{"compound": "GaAl4N5", "space_group": "Cmc21", "method": "HSE06", "calculated lowest direct bandgap [eV]": 5.07, "calculated fundamental gap including spin–orbit effects [eV]": 5.07}
{"compound": "Pb₃Te₄", "space_group": "#166", "system": "(112̄3) slab", "method": "r²SCAN+rVV10", "γ_surf [J m⁻²]": 0.3}
{"compound": "TiO₂", "space_group": "#60", "expt.": "TiO2 (rutile, P42/mnm): bulk modulus = 206 GPa", "method": "r2SCAN", "bulk modulus K [GPa]": 217}
{"compound": "Ga₂₄Pt₉La₄", "space_group": "#12", "method": "r2SCAN", "theoretical density [g cm⁻³]": 10.07, "energy relative to competing phases [meV atom⁻¹]": -14, "atomisation energy per atom [eV atom⁻¹]": 4.43, "density of states at the Fermi level [per eV per atom]": 0.19}
{"compound": "Ni₈Nd₈Sr₃Sb₈Te₃", "space_group": "#44", "method": "r²SCAN+rVV10", "atomic volume [Å^3/atom]": 25}
{"compound": "BeMg₂Te₃", "space_group": "#36", "method": "r²SCAN+rVV10", "E_f [eV atom⁻¹]": -0.8}
{"compound": "GaAlSb2", "space_group": "P-4m2", "method": "HSE06", "calculated lowest direct bandgap [eV]": 1.26}
{"compound": "Sc3InN2", "space_group": "P63/mmc", "method": "r2SCAN", "E_f [eV atom⁻¹]": -1.6}
{"compound": "Ba2LaTaO6", "space_group": "P21/c", "method": "r2SCAN", "theoretical density [g cm⁻³]": 7.08, "energy relative to competing phases [meV atom⁻¹]": -31, "atomisation energy per atom [eV atom⁻¹]": 6.68}
{"compound": "GaNi₃Mg₂", "space_group": "#166", "method": "r2SCAN", "theoretical density [g cm⁻³]": 6.02, "energy relative to competing phases [meV atom⁻¹]": -37, "atomisation energy per atom [eV atom⁻¹]": 3.70, "density of states at the Fermi level [per eV per atom]": 0.38}
{"compound": "double perovskite Ba2CdWO6", "space_group": "Fm-3m", "method": "r2SCAN", "net spin moment [μB per atom]": 0.0}
{"compound": "ordered K₀.₁₂₅Na₀.₈₇₅PtAsS₂", "space_group": "#1", "method": "r²SCAN+rVV10", "atomic volume [Å^3/atom]": 22}
{"compound": "CsLi2Bi", "space_group": "R-3m", "method": "r²SCAN+rVV10", "atomic volume [Å^3/atom]": 33}
{"compound": "CuSrN", "space_group": "#62", "expt.": "volume = 17.92 Å³/atom (diffraction)", "method": "r2SCAN", "atomic volume [Å^3/atom]": 18}
{"compound": "Sr₈Cu₄NO₃₂As₇", "space_group": "#6", "method": "r²SCAN+U", "net spin moment [μB per atom]": 0.0}
{"compound": "Ta₂Al₂Cu₃CaO₁₂", "space_group": "#201", "method": "r2SCAN", "largest site-resolved magnetic moment [μ_B]": 0.66, "spontaneous magnetization [T]": 0.00, "energy of the lowest non-ferromagnetic order relative to the ferromagnetic state [meV per magnetic atom]": -2}
{"compound": "Zn₁₅CaS₁₆", "space_group": "#156", "method": "r²SCANh", "calculated energy gap [eV]": 3.4}
{"compound": "W₈SnSr₁₅O₄₀", "space_group": "#1", "method": "r2SCAN", "E_f [eV atom⁻¹]": -2.9}
{"compound": "NiTcAsO7", "space_group": "P-3", "method": "r²SCAN+U+rVV10", "net spin moment [μB per atom]": 0.0}
{"compound": "TaTi₃FeO₁₀", "space_group": "#74", "method": "r²SCAN+U", "bulk modulus K [GPa]": 179}
{"compound": "Pr7Ni29Ru6", "space_group": "P-6", "method": "r2SCAN", "theoretical density [g cm⁻³]": 8.96, "density of states at the Fermi level [per eV per atom]": 0.896}
{"compound": "Y7Ga16Pb", "space_group": "P6/mmm", "system": "dilute Pb solute", "method": "r2SCAN", "dopant solution energy [eV]": 0.48, "enthalpy of solution of the dopant at saturation [eV]": 0.88, "impurity relaxation volume Ω_rel [Å3]": 12.5, "binding energy E_bind between a dopant atom and a vacancy [eV]": 1.09}
{"compound": "ZnP₂", "space_group": "#14", "expt.": "ZnP2 (P43212): shear modulus = 39.3 GPa (by ultrasound, on a single crystal)", "method": "r2SCAN", "rigidity modulus [GPa]": 48, "Young's modulus E [GPa]": 120}
{"compound": "CuNaTe", "space_group": "#198", "method": "r²SCAN+rVV10", "net spin moment [μB per atom]": 0.0}
{"compound": "La₂SbS₅", "space_group": "#41", "method": "r2SCAN", "theoretical density [g cm⁻³]": 4.28, "energy relative to competing phases [meV atom⁻¹]": 191, "atomisation energy per atom [eV atom⁻¹]": 4.63}
{"compound": "SrBiTaO4F2", "space_group": "Pc", "method": "r²SCAN+rVV10", "E_f [eV atom⁻¹]": -3.0}
{"compound": "Cu3Au-type Pt₃Ti", "system": "(211) slab", "expt.": "Pt3Ti (Pm-3m): work function = 5.02 eV (single crystal, (111) face, ultraviolet photoelectron spectroscopy)", "method": "r2SCAN", "work function [eV]": 5.0}
{"compound": "In₂KAsSe₂", "space_group": "#160", "method": "r²SCAN+rVV10", "net spin moment [μB per atom]": 0.0}
{"compound": "SnH6C2P2O6", "space_group": "P63", "method": "r²SCAN+rVV10", "atomic volume [Å^3/atom]": 12}
{"compound": "AlY₂Ge", "space_group": "#11", "system": "(111) slab", "method": "r2SCAN", "work function [eV]": 3.7}
{"compound": "AgCdIn2V3O12", "space_group": "C2/c", "system": "(110) surface", "method": "r2SCAN", "remark": "may be polar", "γ_surf [J m⁻²]": 1.1}
{"compound": "TaTi₅C₃", "space_group": "#12", "system": "(010) slab", "method": "the study of adsorption in BEEF-vdW (on RPBE's structures)", "BEEF-vdW error estimate for E_ads(H) [eV]": 0.10}